Simulation summary

Ni7Ti2O11 [C2/m] by r²SCAN+U => calculated density 5.73 g/cm3, energy above the convex hull of competing phases 48 meV/atom
NiAs-type vanadium monotelluride [No. 194] by r²SCAN linear response => magnon velocity from linear response 56.6 km s⁻¹
Na2ZnGeS4 [No. 7] by r²SCAN+rVV10 => calculated bandgap energy 3.02 eV
lead(II) disulfate (PbS2O7) [No. 2] by r²SCAN with spin-orbit coupling => VBM spin splitting (r2SCAN) 0.000 meV, Rashba parameter at the VBM (r2SCAN) 0.00 eV Å, CBM spin splitting (r2SCAN) 0.000 meV, Rashba parameter at the conduction band minimum (r2SCAN) 0.00 eV Å, valley splitting at the valence band maximum (r2SCAN) 0.000 meV
K6FeCrS6 [No. 8] by r2SCAN => mean atomic volume 28.3 Å3/atom
cubic LaCuO3, double counting: following, kelvin: 600 by PBEsol+DMFT at 600 K, paramagnetic => PM-state E_gap (DMFT) 0.0 eV, m*/m_DFT from DMFT 1.3, Sommerfeld parameter γ per f.u. in dynamical mean-field theory (DMFT) 3.3 mJ/(mol K²), largest screened local moment along one axis from paramagnetic DMFT 0.1 μB, largest DMFT instantaneous local moment m_inst along the spin quantisation axis 0.94 μB
NdMg7 [No. 225] by PBE => calculated density 2.55 g/cm3, energy above the convex hull of competing phases 105 meV/atom, density of states at the Fermi energy 0.62 per eV per atom
RbAlSiO4 [No. 173] by PBE => magnetic moment per atom 0.00 μ_B/atom
LaVO2N [P212121] by PBEsol (remark: the magnetic order is undecided) => magnetic moment per atom 0.00 μ_B/atom
IrCuB [Fddd] by PBE => calculated density 12.04 g/cm3, energy above the convex hull of competing phases 56 meV/atom, cohesion energy 5.83 eV atom⁻¹, density of states at the Fermi energy 0.08 per eV per atom
Mg2ZnP2 [No. 156] by r2SCAN => clamped-ion permittivity ε∞ computed with the r2SCAN functional 9.28
CsBa2F5 [No. 44] by r2SCAN => enthalpy of formation -3.79 eV atom⁻¹
TlAgSe [No. 129], temperature: 300, doping: 20 by r2SCAN => Nv*K* for electrons (n = 10²⁰ cm⁻³, T = 300 K) 5.2, n-type PF_best/PF_worst at 300 K and the optimal doping for the best axis 1.7, p-type Fermi surface complexity factor Nv*K* at 10²⁰ cm⁻³ and 300 K 13.8, peak σS² along the most favourable axis relative to σS² along the least favourable axis at equal p-type doping (300 K) 5.5
Mn2VGa [No. 225] by r2SCAN => magnetic moment per atom 1.11 μ_B/atom; vs measured: saturation moment per atom = 0.45 μB (polycrystal, 5 K, SQUID VSM magnetisation)
H3BOF4 [No. 9] by PBE => magnetic moment per atom 0.00 μ_B/atom
anticotunnite dimagnesium silicide by r2SCAN => calculated density 2.17 g/cm3, energy above the convex hull of competing phases 89 meV/atom, cohesion energy 2.81 eV atom⁻¹, density of states at the Fermi energy 0.12 per eV per atom; vs measured: Mg2Si (phase not stated): density = 2 g/cm³ (293 K, approximate value, cubic crystals)
PbLu2Se4 [No. 65] by r²SCAN+rVV10 => enthalpy of formation -1.50 eV atom⁻¹
MnCrBr4 [No. 43] by r²SCAN+U+rVV10 => enthalpy of formation -1.07 eV atom⁻¹
nickel thiogallate (NiGa2S4) [No. 164] by HSE06 => calculated lowest direct bandgap 2.15 eV; vs measured: smallest direct gap = 1.71 eV (0 K, direct absorption edge against temperature)
CsCl-type thallium monochloride by HSE06+D3 => magnetic moment per atom 0.00 μ_B/atom
Ti2PoO6 [No. 162] by HSE06 => calculated bandgap energy 2.44 eV
UW3N6 [No. 193] by r2SCAN => bulk modulus B 250 GPa
Al(OH)2F [P-1] by rev-vdW-DF2 => enthalpy of formation -2.24 eV atom⁻¹
Cs5Co2O6(O3) [No. 1] by r²SCAN+U (remark: the magnetic order is undecided) => magnetic moment per atom 0.06 μ_B/atom